Task: estimate the DFT (PBEsol) result for SrPbTi2O6 (No. 121) ((001) in-plane biaxial strain of +0.5%).
Answer: volume 12 A^3/atom

Q: What does r2SCAN+D3(BJ) give for TeI2 (No. 136) (pressure: 1 GPa)?
A: The volume is 45 A^3/atom.

Q: What does DFT (PBE) give for wurtzite InAs (No. 186)?
A: The volume is 30 A^3/atom.
In experiments on InAs (F-43m), the volume is 27.79 Å³/atom (diffraction).

Task: estimate the DFT (PBEsol) result for ordered Sn0.5Si0.5O2 (No. 3) (-2% [010] uniaxial strain).
Answer: volume 14 A^3/atom

Q: What does GFN1-xTB (tight binding) give for ordered Sn0.25Ge0.125Si0.625 (No. 8) (+0.8% [001] uniaxial strain)?
A: The volume is 24 A^3/atom.

Q: What does PET-OMat-S (machine-learned potential) give for CsKAgGaCl6 (No. 131)?
A: The volume is 28 A^3/atom.

Task: estimate the DFT (PBEsol) result for Ca2CdH6 (I4/mmm).
Answer: volume 11 A^3/atom

Task: estimate the SevenNet-l3i5 (machine-learned potential) result for BP (No. 194) (remark: doubtful: it relaxed to a cell whose proportions differ from the given one's by over 8%).
Answer: volume 10 A^3/atom
Experimentally, BP (F-43m) has a volume of 11.68 Å³/atom (diffraction).

Q: What does DFT (PBE) give for TiRuO3 (No. 9)?
A: The volume is 10 A^3/atom.

Q: What does PET-MAD-S 1.6 (machine-learned potential) give for Si4C3Ge (No. 38)?
A: The volume is 13 A^3/atom.

Task: estimate the DFT (PBE) result for Nb5VN3 (No. 8) ((001) in-plane biaxial strain of -1.5%).
Answer: volume 13 A^3/atom

Task: estimate the DFT (PBEsol) result for ordered Al0.5Ga0.5As (No. 156).
Answer: volume 23 A^3/atom